First-principles data

tetragonal MoW$_3$O$_{12}$ (space group I4mm), pressurized to 3 GPa by RPBE → volume 14.4 A^3/atom
rhombohedral silicon carbide (SiC) (space group R3m) by GFN1-xTB (tight binding) (remark: doubtful: it relaxed to a cell whose proportions differ from the given one's by over 8%) → volume 12.2 A^3/atom [experimental value: SiC (P3m1): volume = 10.35 Å³/atom (diffraction)]
trigonal silicon diselenide (SiSe$_2$) (space group P-3m1) by LDA → computed band gap 0.25 eV [experimental value: SiSe2 (phase not stated): band gap = 2.4 eV]
TaNbCr4 (space group F-43m) by WC (remark: doubtful: it includes the strain energy of another functional's geometry) → formation energy -0.08 eV atom⁻¹
γ-titanium monohydride (space group P4$_2$/mmc), -1.2% (001) biaxial strain by r2SCAN (remark: without LO-TO splitting) → maximum zone-center phonon frequency (no LO-TO splitting) 1452 cm-1
rhombohedral silver bismuth selenide (space group R-3m), -0.8% (10-10) biaxial strain by PET-OMat-S (machine-learned potential) → volume 25.0 A^3/atom [experimental value: unstrained AgBiSe2 (R-3m): volume = 24.77 Å³/atom (diffraction)]
orthorhombic silicon disulfide, +2.4% (001) biaxial strain, out-of-plane dimension fixed by PBE+D3(BJ) (remark: without LO-TO splitting) → maximum zone-center phonon frequency (no LO-TO splitting) 612 cm-1 [experimental value: unstrained SiS2 (bulk chain structure of edge-sharing tetrahedra, Ibam): highest zone-centre phonon = 630 cm⁻¹ (Raman)]
ZB indium arsenide by PET-OMAD-S (machine-learned potential) → volume 28.3 A^3/atom [experimental value: volume = 27.79 Å³/atom (diffraction)]
orthorhombic PdTiSi$_2$ (space group Pmc2$_1$), +1% (010) biaxial strain by PBE → distance from Si to its farthest first-shell neighbor 2.878 angstrom, strain along the (010) plane normal -1.321 %
trigonal Ga$_2$PAs (space group P3m1), +3% shear deformation between [11-20] and [1-100] by GW (G0W0@PBEsol) → computed smallest direct gap 1.391 eV [experimental value: GaP0.5As0.5 (alloy, F-43m): smallest direct gap = 2.04 eV (polycrystal, 1e+17 carriers per cm³, 300 K, electroreflectance)]
hexagonal GaInO$_3$, +1% (0001) biaxial strain by PBEsol → a 3.362 angstrom, c-axis lattice parameter 11.95 angstrom, volumetric mass density 6.604 g/cm3, average distance from each atom to its closest neighbor 1.997 angstrom, distance from indium to the closest atom in its first coordination shell 2.199 angstrom, distance from In to its farthest first-shell neighbor 2.199 angstrom [experimental value: unstrained GaInO3 (P63/mmc): a = 3.31, c = 12.039 Å (database record of J. Inorg. Nucl. Chem. 30)]
ZnHgSeTe (space group R3m), on the lattice of CdHgSeTe by PBE → average distance from each atom to its closest neighbor 2.738 angstrom, mean distance d$_{avg}$ of the 4 nearest atoms from the Zn site 2.731 angstrom
orthorhombic TiHf$_2$O$_6$ (space group Immm) by PBE (remark: doubtful) → conduction-band effective mass 2.61 m_0
1T-hafnium diselenide (space group P-3m1), -0.8% (0001) biaxial strain by PBE+D3(BJ) (remark: without LO-TO splitting) → maximum zone-center phonon frequency (no LO-TO splitting) 223 cm-1
orthorhombic GeSi$_3$ (space group Pmc2$_1$), +6.75% shear deformation between [001] and [100] by r2SCAN (remark: without LO-TO splitting) → maximum zone-center phonon frequency (no LO-TO splitting) 496 cm-1 [experimental value: Si0.75Ge0.25 (diamond-type random alloy, Fd-3m): highest zone-centre phonon = 502 cm⁻¹ (film, 300 K, Raman scattering)]
monoclinic Cd$_6$S$_5$Se (space group Cm), +3% (001) biaxial strain by PBEsol → E$_{strain}$ 8.875 meV atom⁻¹, average in-plane stress (σ$_{xx}$ + σ$_{yy}$)/2 (tensile > 0) 1.952 GPa
cubic cesium hexafluorogermanate (Cs$_2$GeF$_6$) (space group Fm-3m) by PBEsol → a 8.946 angstrom, volumetric mass density 4.197 g/cm3, average distance from each atom to its closest neighbor 2.125 angstrom [experimental value: a = 9.021 Å (I1_1), density = 4.1 g/cm³ (298 K)]
hexagonal GaSr$_6$N$_5$ (space group P6$_3$/mcm) by PET-OMAD-S (machine-learned potential) → volume 20.4 A^3/atom [experimental value: volume = 20.85 Å³/atom (173 K, diffraction)]
cubic AgLiS (space group F-43m) by PBE → m$_h$* (harmonic average over directions) 0.296 m_0
monoclinic CuCo$_2$Ru (space group C2/m), +2.4% uniaxial strain parallel to [010] by PBEsol (remark: not the ground state) → a 8.321 angstrom, cell parameter along the b axis 2.590 angstrom, c-axis lattice parameter 4.334 angstrom, volumetric mass density 10.22 g/cm3, average distance from each atom to its closest neighbor 2.499 angstrom, distance from ruthenium to the closest atom in its first coordination shell 2.501 angstrom
cubic RuSi$_2$ (space group Fm-3m), in the NiSi$_2$ lattice by LDA → lowest ω$_{opt}$(Γ) (< 0 if imaginary) 367.3 cm-1
monoclinic Zn$_3$CdS$_4$ (space group Pm), -2.4% (100) biaxial strain, out-of-plane dimension fixed by PBEsol → lowest ω$_{opt}$(Γ) (< 0 if imaginary) 43.80 cm-1, one-third of the trace of the high-frequency dielectric tensor 6.101, isotropically averaged refractive index n(λ → ∞) 2.470
Sr2HfPbO6 (space group P4/mmm) by PBEsol → formation energy -2.59 eV atom⁻¹
WMoS2Se2 (space group P-6m2), +1% biaxial strain in the (0001) plane by PBEsol+D3(BJ)-ATM → volume 18.0 A^3/atom